DFT results

We ran GGA-PBEsol on tetragonal MoPd5Si4 in P4/mmm and found that its density of states within about 0.2 eV of the Fermi level is 0.486 states/eV per atom, its shear modulus (Hill average) is 40.34 GPa, its Young's modulus (Hill average) is 113.2 GPa, its elastic constant C11 is 237.0 GPa, its elastic constant C12 is 166.0 GPa and its elastic constant C13 is 179.7 GPa.
When monoclinic Sc3Au2Zn2Sn2 in Cm is calculated with optB88-vdW, the density of states within about 0.2 eV of the Fermi level is 0.568 states/eV per atom.
When triclinic Sn2GeTeSe3 in P1 (P1 ordering, 46% unlike pairs) is calculated with rVV10, the density of states within about 0.4 eV of the Fermi level is 0.359 states/eV per atom.
We ran GGA-PBEsol on tetragonal VPt in P4/mmm and found that its density is 14.83 g/cm³, its mean distance to the nearest neighbour is 2.671 Å, its lattice constant a is 2.671 Å, its lattice constant c is 3.861 Å and its mean distance from the Pt site to its 12 nearest neighbours is 2.691 Å. When it is measured, a = 2.694, c = 3.88 Å (diffraction).